First-principles data

InZrHfMg in No. 51, (1,1) superlattice by PBEsol => mean atomic volume 20.9 Å³/atom
GaInHf4 in No. 12 by r²SCAN => mean atomic volume 20.7 Å³/atom
Mg2LiY in P4/mmm, 1 + 1 superlattice by WC => mean atomic volume 23.7 Å³/atom
B1 ZnSe by LDA => mean atomic volume 17.7 Å³/atom [experiment: ZnSe (F-43m): volume 22.76 Å³/atom (diffraction)]
Al2InPSb2 in No. 44 by PBEsol => mean atomic volume 27.6 Å³/atom
SnInCu6 in No. 123, (1,1) superlattice by vdW-DF3-opt1 => mean atomic volume 13.8 Å³/atom
Cd2Ag2RbCsSe4 in No. 115, (2,2) superlattice by r²SCAN => mean atomic volume 28.5 Å³/atom
Nb2NiPtGe2 in P21/c, 2 + 2 superlattice by PBEsol => mean atomic volume 14.9 Å³/atom
SnMg2GeO6 in No. 12, (1,1) superlattice by rigid-ion Morse (force field) => mean atomic volume 10.2 Å³/atom
Ni3Mo in No. 123 by MACE-MPA-0 (machine-learned potential) => mean atomic volume 12.1 Å³/atom [experiment: Ni3Mo (Pmmn): volume 11.90 Å³/atom (diffraction)]
PuSn2 in P6/mmm by PET-OMat-S (machine-learned potential) => mean atomic volume 26.2 Å³/atom
IrTi in No. 123 by r²SCAN => mean atomic volume 14.9 Å³/atom [experiment: volume 15.21 Å³/atom (diffraction)]